| Compound | Symmetry | Case | lab value | Theory | Remark | Result |
|---|---|---|---|---|---|---|
| InGa4As2Sb3 | Cm | - | - | PBEsol | - | a-axis length 7.360 angstrom; b-axis lattice constant 21.30 angstrom; c lattice constant 4.249 angstrom |
| TaZrHf₂S₈ | No. 10 | niobium substituting for hafnium (site 1 of 2), 1 out of 4 | - | r2SCAN+D3(BJ) | - | a-axis length 6.132 angstrom; b-axis lattice constant 3.526 angstrom; c lattice constant 11.74 angstrom; doped-site bond distance d_avg, averaged over the 6 nearest neighbours 2.487 angstrom; change in average atomic volume -2.030 % |
| Sr2P2O7 | C2/m | - | - | r2SCAN+D3(BJ)-ATM | - | formation enthalpy -3.0 eV/atom |
| Mo₃Mg₂O₈ | No. 186 | indium substituting for magnesium (6-fold site), 1 out of 4 | - | AM05 | doubtful: a label or description may not fit the structure that was computed | computed widest band gap in the vicinity of the Fermi level 0.593 eV; computed occupied-unoccupied gap 0.000 eV |
| Zr2MnCu | P4/mmm | Ti substituting for Mn, 1 in 8 | - | PBEsol | - | DOS within ~0.4 eV of EF 0.974 states/eV per atom; electron spin polarization in an energy window around EF 0.81 %; net magnetic moment of the simulation cell (spin only) 1.162 Bohr magnetons; largest single-site spin moment (m_max) 0.638 Bohr magnetons |
| PbIn₉Ag₂ | No. 1 | intermediate pair configuration | - | MACE-MPA-0 (machine-learned potential) | - | pairwise interaction energy ΔE_int (positive = repulsive) -0.031 eV |
| Ba₂OTe | No. 129 | antimony substituting for tellurium, Sb doping level: 25% | - | r²SCAN | - | a-axis length 5.106 angstrom; c lattice constant 9.967 angstrom; doped-site bond distance d_avg, averaged over the 14 nearest neighbours 3.871 angstrom; change in average atomic volume 0.518 % |
| Ga₃InP₂Sb₂ | No. 115 | neutral antisite indium on the gallium sublattice (next to 4 Sb), 32 atoms/cell | - | MN12-SX | - | computed widest band gap in the vicinity of the Fermi level 0.576 eV; computed occupied-unoccupied gap 0.576 eV |
| ScZr3O | R-3m | Hf substituting for Zr, 1 in 21 | - | HSE06 | - | DOS within ~0.4 eV of EF 0.716 states/eV per atom |
| TiAuAl2 | P4/mmm | - | - | PET-OMat-S (machine-learned potential) | - | formation enthalpy -0.5 eV/atom |
| PdTi₂N | No. 166 | - | - | r2SCAN+D3(BJ) | - | formation enthalpy -1.3 eV/atom |
| calcium metagermanate | No. 140 | - | CaGeO3 (Pnma): volume 10.32 Å³/atom (diffraction) | MACE-MPA-0 (machine-learned potential) | - | average volume per atom 11 Å³/atom |
| zinc metatitanate | No. 36 | (010) slab, 20.5 Å thick film | - | HISS | - | IP 7.7 eV |
| zinc-blende gallium arsenide | - | iridium substituting for gallium, 1 out of 16 | - | PET-OMat-S (machine-learned potential) | - | ΔE_sub 2.0 eV |
| NiK₂O₂ | - | (110)-cut slab, approx. thickness 11 Å, Co instead of the outermost Ni | - | r²SCAN | - | IP 4.1 eV |
| Nb₂CSSe | - | neutral sulfur monovacancy in a sheet, 35 atoms/cell | - | HSE06 | - | DOS within ~0.4 eV of EF 0.242 states/eV per atom |
| Cu₃Ni₄ | No. 139 | (100) slab, 3.7 Å thick film | - | PBEsol | - | total magnetic moment per atom 0.4 μ_B/atom |
| Ga₂SeS | No. 166 | neutral antisite gallium on the sulfur sublattice, pure-element reservoirs, 32-atom supercell | - | r2SCAN+D3(BJ) | - | formation enthalpy 3.6 eV |
| V₂NbTa₂N₅ | No. 156 | neutral nitrogen monovacancy (site 4 of 5), 40 atoms/cell | - | HSE06 | doubtful | net magnetic moment of the simulation cell (spin only) 1.241 Bohr magnetons; largest single-site spin moment (m_max) 1.509 Bohr magnetons |
| Y6MgZn3Ga2 | Cm | - | - | r²SCAN | - | bulk modulus B 63 GPa |
| GaLa₃O | No. 221 | boron substituting for oxygen, 1 out of 8 | - | MACE-MPA-0 (machine-learned potential) | - | ΔE_sub 7.0 eV |
| FeTa₃ | No. 223 | - | - | BEEF-vdW | - | DOS within ~0.4 eV of EF 0.797 states/eV per atom |
| TiMo6 | Fmmm | (100) surface, 7.8 Å film | - | HSEsol | - | DOS within ~0.2 eV of EF 0.714 states/eV per atom |
| Ni3Cu | Imm2 | (100) surface, 4.9 Å film | - | r²SCAN | - | total magnetic moment per atom 0.6 μ_B/atom |